Calculations on ScCdCsSe3 (Cmcm, No. 63) with DFT-HSE06 yield a calculated band gap E_g of 2.7 eV. Calculations on calcium tantalum gallium silicate (P321, No. 150) with an optimally tuned hybrid with spin-orbit coupling yield a calculated band gap E_g of 7.4 eV. With DD-r²SCANH with spin-orbit coupling, we obtain for α-molybdenum(IV) telluride a calculated band gap E_g of 1.2 eV. In experiments on MoTe2 (P63/mmc), the band gap is 0.88 eV (2H, 300 K, infrared measurement at ambient conditions). Calculations on K3BH4 (P3m1, No. 156) with r²SCAN+rVV10 yield a calculated band gap E_g of 0.0 eV. With DFT-r2SCAN, we obtain for SnBaO2 (C2/c, No. 15) a calculated band gap E_g of 2.3 eV. Calculations on Rb2YInF6 (Fm-3m) with DFT-HSE06 yield a calculated band gap E_g of 4.3 eV. With r²SCAN+rVV10, we obtain for MgBaSbAs (I4/mmm, No. 139) a calculated band gap E_g of 0.0 eV. With DD-RSH-CAM, we obtain for Na2KBP2 (P4_2/mnm, No. 136) a calculated band gap E_g of 3.4 eV. Calculations on LiNi2FeO4 (Imma) with r²SCAN+U yield a calculated band gap E_g of 1.1 eV. Calculations on CdSrCs2Br6 (R-3m, No. 166) with DFT-HSE06 yield a calculated band gap E_g of 4.5 eV. Calculations on ordered Ba0.75Sr0.25O (Pmmm, No. 47) with DFT-r2SCAN yield a calculated band gap E_g of 2.5 eV. Calculations on ScCdRbTe3 (R-3m, No. 166) with DFT-HSE06 yield a calculated band gap E_g of 1.7 eV. With DFT-HSE06, we obtain for K3Cl2F5 (P-3m1) a calculated band gap E_g of 5.2 eV. Calculations on Rb2PtCl6 (Fm-3m) with G0W0 with spin-orbit coupling yield a calculated band gap E_g of 4.1 eV. With DD-r²SCANH with spin-orbit coupling, we obtain for Al15AsO24 (R3, No. 146) a calculated band gap E_g of 6.3 eV. Calculations on Ruddlesden–Popper Ta2SrLi2O7 (I4/mmm, No. 139) with an optimally tuned hybrid with spin-orbit coupling yield a calculated band gap E_g of 4.3 eV. Experimentally, it has a band gap of 3.9 eV (powder, diffuse reflectance). With DFT-HSE06, we obtain for GeWO4 (C2/c, No. 15) a calculated band gap E_g of 3.8 eV. Calculations on BePO2N (Cc) with DFT-HSE06 yield a calculated band gap E_g of 8.0 eV. Calculations on GeIBr (Pmmn, No. 59) with optB86b-vdW yield a calculated band gap E_g of 1.4 eV. With DFT-HSE06, we obtain for PbCs2As2 (Ibam, No. 72) a calculated band gap E_g of 1.3 eV. With vdW-DF-cx, we obtain for ordered Hg0.5Cd0.5I2 (Pban, No. 50) a calculated band gap E_g of 1.4 eV. Calculations on PbCaLi2 (Fm-3m, No. 225) with DFT-r2SCAN yield a calculated band gap E_g of 0.0 eV. With DFT-HSE06, we obtain for BaRbOF (P4/mmm, No. 123) a calculated band gap E_g of 3.9 eV. Calculations on In2ScLiF6 (Fm-3m, No. 225) with HSE06+D3 yield a calculated band gap E_g of 4.0 eV. With DFT-r2SCAN, we obtain for BeNi2Li (Fm-3m, No. 225) a calculated band gap E_g of 0.0 eV. With DFT-HSE06, we obtain for BiB2O4F (Cm, No. 8) a calculated band gap E_g of 5.3 eV. In the lab, BiB2O4F (P32) shows a band gap of 4.43 eV (powder, 295 K, UV-Vis diffuse reflectance). Calculations on Pd3Lu3GeAs2 (P3m1, No. 156) (spin-unpolarized) with DFT-r2SCAN yield a calculated band gap E_g of 0.0 eV. With DFT-HSE06, we obtain for strontium tin oxide (R-3c, No. 167) a calculated band gap E_g of 3.5 eV. As measured, SrSnO3 (Pnma) has an optical gap of 3.88 eV (298 K, direct allowed, undoped sample, UV-visible absorption). Calculations on BaSbH (Imm2, No. 44) with DFT-HSE06 yield a calculated band gap E_g of 0.0 eV. With DFT-PBE, we obtain for CaPd2Sn (Fm-3m) a calculated band gap E_g of 0.0 eV. With DFT-r2SCAN, we obtain for Sr3SiO5 (P4/ncc) a calculated band gap E_g of 4.7 eV. Calculations on monobasic potassium phosphate (I4cm, No. 108) with r²SCAN+rVV10 yield a calculated band gap E_g of 5.4 eV. Experimentally, KH2PO4 (tetragonal paraelectric, I-42d) has a band gap of 7.6 eV.